[PET-OMat-S (machine-learned potential)] Cu3IrZn8 (space group Pm-3m, no. 221) (remark: without LO-TO splitting): highest optical phonon frequency at Γ = 199 cm⁻¹
[vdW-DF] ordered Hg0.5Mg0.5Se (space group R3m, no. 160), on the lattice of HgMgS2 (remark: without LO-TO splitting): highest optical phonon frequency at Γ = 334 cm⁻¹
[PET-OMat-S (machine-learned potential)] CrNi2AuN (space group P4/mmm, no. 123) (remark: not the ground state; without LO-TO splitting): highest optical phonon frequency at Γ = 516 cm⁻¹
[PET-OMat-S (machine-learned potential)] Zr3MoSe6 (space group R-3, no. 148) (remark: without LO-TO splitting): highest optical phonon frequency at Γ = 246 cm⁻¹
[DFT (PBEsol)] CoNiGeSi3 (space group R3m, no. 160) (remark: without LO-TO splitting): highest optical phonon frequency at Γ = 375 cm⁻¹
[PET-OMat-S (machine-learned potential)] V4CoSe8 (space group C2/m, no. 12) (remark: without LO-TO splitting): highest optical phonon frequency at Γ = 333 cm⁻¹
[PET-OMat-S (machine-learned potential)] Cr5Ge3C (space group P6_3/mcm, no. 193) (remark: without LO-TO splitting): highest optical phonon frequency at Γ = 685 cm⁻¹
[PET-OMat-S (machine-learned potential)] Ba2NiP2 (space group I4/mmm, no. 139) (remark: without LO-TO splitting): highest optical phonon frequency at Γ = 444 cm⁻¹
[PET-OMat-S (machine-learned potential)] Ti5Co4Al (space group P4/mmm, no. 123) (remark: without LO-TO splitting): highest optical phonon frequency at Γ = 316 cm⁻¹
[DFT (PBEsol)] Hf2WSi2Ge (space group Cmmm) (remark: doubtful: it relaxed to a cell whose proportions differ from the given one's by over 8%; without LO-TO splitting): highest optical phonon frequency at Γ = 346 cm⁻¹
[DFT (PBEsol)] Sn3HgS4 (space group P-43m) (remark: without LO-TO splitting): highest optical phonon frequency at Γ = 234 cm⁻¹
[N12] Rb2I3BrF2 (space group I4mm, no. 107) (remark: without LO-TO splitting): highest optical phonon frequency at Γ = 279 cm⁻¹
[DFT (r2SCAN)] ordered Hg0.25Zn0.75S (space group P3m1, no. 156), +2% biaxial strain in the (0001) plane (remark: without LO-TO splitting): highest optical phonon frequency at Γ = 333 cm⁻¹
[DFT (PBEsol)] HfSiO4 (space group Cmmm), on the lattice of TiSiO4 (remark: without LO-TO splitting): highest optical phonon frequency at Γ = 982 cm⁻¹; vs experiment: unstrained HfSiO4 (I41/amd): highest zone-centre phonon 1022 cm⁻¹ (powder, Raman spectroscopy)
[DFT (PBEsol)] TiTa2Mo (space group Immm) (remark: without LO-TO splitting): highest optical phonon frequency at Γ = 230 cm⁻¹
[PET-OMat-S (machine-learned potential)] Sc2Ti2CrAl3 (space group I-4m2) (remark: without LO-TO splitting): highest optical phonon frequency at Γ = 356 cm⁻¹